Calculations on In4Co4BiSb3 (P-43m, #215) with HSE06 (remark: without LO-TO splitting) yield a highest phonon wavenumber at q = 0 (without LO–TO splitting) of 197 cm^-1.
Calculations on 3R-WS2 (at 1 GPa) with rev-vdW-DF2 (remark: without LO-TO splitting) yield a highest phonon wavenumber at q = 0 (without LO–TO splitting) of 427 cm^-1. In experiments on WS2 (P63/mmc) at ambient pressure, the highest zone-centre phonon is 438.3 cm⁻¹ (powder, 300 K, infrared reflectance).
With MACE-MPA-0 (machine-learned potential), we obtain for CoSi (Immm, #71) (+3.38% shear strain between [010] and [001]) (remark: without LO-TO splitting) a highest phonon wavenumber at q = 0 (without LO–TO splitting) of 424 cm^-1. Measurements on unstrained CoSi (P213) find a highest zone-centre phonon of 420 cm⁻¹ (single crystal, infrared reflectivity).
With PBEsol, we obtain for ScNiCuZn (F-43m, #216) (remark: without LO-TO splitting) a highest phonon wavenumber at q = 0 (without LO–TO splitting) of 267 cm^-1.
Calculations on ordered Zr0.5Ti0.5NiGe2 (P4mm, #99) (at 10 GPa) with PBEsol (remark: without LO-TO splitting) yield a highest phonon wavenumber at q = 0 (without LO–TO splitting) of 305 cm^-1.
With PBEsol, we obtain for CaIrGa3 (I4mm, #107) (remark: without LO-TO splitting) a highest phonon wavenumber at q = 0 (without LO–TO splitting) of 243 cm^-1.
Calculations on Ga2Al3P3N2 (R3m, #160) with SevenNet-l3i5 (machine-learned potential) (remark: without LO-TO splitting) yield a highest phonon wavenumber at q = 0 (without LO–TO splitting) of 628 cm^-1.
Calculations on Cd5Sn3Se8 (R-3m, #166) (+3% biaxial strain in the (0001) plane, other dimensions held) with r2SCAN (remark: without LO-TO splitting) yield a highest phonon wavenumber at q = 0 (without LO–TO splitting) of 143 cm^-1.
With optB88-vdW, we obtain for NiS6F2 (C2/m) (remark: without LO-TO splitting) a highest phonon wavenumber at q = 0 (without LO–TO splitting) of 583 cm^-1.
With PET-OMat-S (machine-learned potential), we obtain for Hg3SSe2 (P3m1, #156) (remark: without LO-TO splitting) a highest phonon wavenumber at q = 0 (without LO–TO splitting) of 248 cm^-1.
Calculations on ordered Ba0.5Sr0.5SO3 (R-3, #148) (on the lattice of BaSrSe2O6) with PBEsol (remark: without LO-TO splitting) yield a highest phonon wavenumber at q = 0 (without LO–TO splitting) of 912 cm^-1.
With HSE06, we obtain for AgAlS2 (C2/c) (remark: doubtful: it relaxed to a cell whose proportions differ from the given one's by over 8%; without LO-TO splitting) a highest phonon wavenumber at q = 0 (without LO–TO splitting) of 510 cm^-1.
Calculations on Zr2PtNiGe2 (R3m, #160) with MACE-MPA-0 (machine-learned potential) (remark: without LO-TO splitting) yield a highest phonon wavenumber at q = 0 (without LO–TO splitting) of 233 cm^-1.
With PET-MAD-S 1.6 (machine-learned potential), we obtain for Sc2AlN3 (I4/mmm, #139) (+2.25% uniaxial strain along [001], other dimensions held) (remark: without LO-TO splitting) a highest phonon wavenumber at q = 0 (without LO–TO splitting) of 694 cm^-1.
Calculations on SrCaIr4Ge4 (Cmmm) (+1.5% biaxial strain in the (001) plane) with PET-OMat-S (machine-learned potential) (remark: without LO-TO splitting) yield a highest phonon wavenumber at q = 0 (without LO–TO splitting) of 243 cm^-1.
Calculations on CdSiS3 (R-3) (on the lattice of ZnSiS3) with PET-OMat-S+D3(BJ) (machine-learned potential) (remark: without LO-TO splitting) yield a highest phonon wavenumber at q = 0 (without LO–TO splitting) of 487 cm^-1.